crystal	symmetry	method	volume [Å³ per atom]	lab value
orthorhombic Tl3BaBr5	P2_12_12_1, orthorhombic	r²SCAN+rVV10	34	-
orthorhombic KTaF6	Cmcm, orthorhombic	DFT-PBE	28	-
hexagonal RuIr2B2	P6_3/mmc, hexagonal	DFT-r2SCAN	11	-
orthorhombic Cs3CoFeO5	Ama2, orthorhombic	r²SCAN+U	22	-
α-MoCl3	C2/m	r²SCAN+D4	23	volume = 22.22 Å³/atom (diffraction)
rhombohedral SrBeSi2N4	R3, rhombohedral	DFT-r2SCAN	12	-
tetragonal CsNbN2	I-42d, tetragonal	DFT-PBE	22	-
monoclinic Li3InCl6	C2/m, monoclinic	r²SCAN+rVV10	21	-
HfSnSe2S	Pmn21	HSE06+D3	24	-
MgPt2Cu	P4/mmm	DFT-PBE	15	-
rhombohedral MgHfN2	R-3m, rhombohedral	DFT-HSE06	11	-
cubic LiPd2Cd	Fm-3m, cubic	DFT-r2SCAN	15	-
tetragonal LiYTiO4	P4/nmm, tetragonal	DFT-r2SCAN	11	-
tetragonal NiCuBeSi	P4/nmm, tetragonal	DFT-r2SCAN	10	-
rhombohedral YbScAs2	R-3m, rhombohedral	DFT-r2SCAN	22	-
tetragonal ThUCoRu5	P4/mmm, tetragonal	DFT-PBE	16	-
monoclinic Cs3Ba2As2I	C2/c, monoclinic	DFT-PBE	56	-
NH4SnI5	P-42m	DFT-r2SCAN	31	-
triclinic CoRhF6	P-1, triclinic	r²SCAN+U	12	-
cubic Sm2RhCd	Fm-3m, cubic	DFT-PBE	24	-
Ta3Fe3BP2	P-62m	DFT-r2SCAN	12	-
hexagonal LaMgNi8B2	P6/mmm, hexagonal	DFT-r2SCAN	12	-
monoclinic FeRu(PO4)2	C2/m, monoclinic	r²SCAN+U	11	-
orthorhombic LiMn3O4	Cmmm, orthorhombic	r²SCAN+U	10	-